RuLa2SbO6 (space group #225) | LDA | average volume per atom 13 A^3/atom
In$_{3}$GaP$_{2}$As$_{2}$ (space group Cm, #8), +1.5% biaxial strain parallel to (001) | PBEsol | average volume per atom 26 A^3/atom
rock-salt rubidium iodide, at 1.5 GPa | PET-OMAD-S (machine-learned potential) | average volume per atom 44 A^3/atom; vs expt.: RbI (Fm-3m) at ambient pressure: volume = 49.21 Å³/atom (diffraction)
K$_{2}$Sr$_{8}$Si$_{3}$S$_{5}$ (space group Fmm2, #42), at 0.5 GPa | PBE | average volume per atom 30 A^3/atom
wurtzite beryllia, under uniaxial strain of -1.6% in the [0001] direction | Tersoff (force field) | average volume per atom 7 A^3/atom; vs expt.: unstrained BeO (P63mc): volume = 6.90 Å³/atom (diffraction)
CaMn$_{2}$PAs (space group P3m1, #156), at 4 GPa | PET-OMat-S (machine-learned potential) | average volume per atom 17 A^3/atom
Pb2GaNbO6 (space group P4/mmm) | PET-MAD-S 1.6 (machine-learned potential) | average volume per atom 13 A^3/atom
Zr$_{2}$Fe$_{3}$Ge (space group P6$_{3}$/mmc, #194), -3.6% biaxial strain parallel to (0001) | CHGNet 0.3.0 (machine-learned potential) | average volume per atom 15 A^3/atom
AuNi$_{3}$In$_{2}$ (space group P$\bar{6}$m2, #187) | MACE-MPA-0 (machine-learned potential) | average volume per atom 17 A^3/atom
fluorite ruthenium(IV) oxide | PBEsol | average volume per atom 9 A^3/atom; vs expt.: RuO2 (P42/mnm): volume = 10.46 Å³/atom (diffraction)
In2GeSiO7 (space group Cm), +1.5% biaxial strain in the (001) plane | r²SCAN | average volume per atom 13 A^3/atom
α-silicon nitride, under uniaxial strain of -0.5% in the [0001] direction | PET-MAD-S 1.6 (machine-learned potential) | average volume per atom 10 A^3/atom; vs expt.: unstrained Si3N4 (P31c): volume = 10.49 Å³/atom (diffraction)
Y$_{2}$In$_{3}$AlN$_{6}$ (space group Cm, #8) | PBEsol | average volume per atom 13 A^3/atom
In$_{2}$AlAs$_{3}$ (space group P3m1, #156) | LDA | average volume per atom 26 A^3/atom
In4AlSb5 (space group Imm2) | PET-OMAD-S (machine-learned potential) | average volume per atom 33 A^3/atom
W$_{4}$S$_{3}$Se$_{4}$Te (space group P3m1, #156) | GFN1-xTB (tight binding) | average volume per atom 18 A^3/atom
Fe3Ge (space group Pm-3m) | PBEsol | average volume per atom 12 A^3/atom; vs expt.: Fe3Ge (P63/mmc): volume = 12.21 Å³/atom (diffraction)
Ge$_{3}$SiO$_{8}$ (space group C2/m, #12) | PET-OMat-S (machine-learned potential) | average volume per atom 9 A^3/atom
MnP-type FeAs (space group Pnma), +1.2% biaxial strain in the (010) plane | MACE-MPA-0 (machine-learned potential) | average volume per atom 13 A^3/atom; vs expt.: unstrained FeAs (Pnma): volume = 13.81 Å³/atom (diffraction)
SnGeO$_{4}$ (space group I$\bar{4}$m2, #119) | PBE | average volume per atom 12 A^3/atom
GaAl$_{2}$As$_{3}$ (space group I$\bar{4}$m2, #119), +1% biaxial strain parallel to (001) | MACE-MPA-0 (machine-learned potential) | average volume per atom 24 A^3/atom
dinickel germanide (space group P6$_{3}$/mmc, #194), at 6 GPa | PET-OMAD-S (machine-learned potential) | average volume per atom 11 A^3/atom
NbReGe$_{2}$Si$_{2}$ (space group Cm, #8), +1% biaxial strain parallel to (001) | PBEsol | average volume per atom 15 A^3/atom
Ge3Si3N8 (space group R3) | PET-OMat-S+D3(BJ) (machine-learned potential) | average volume per atom 10 A^3/atom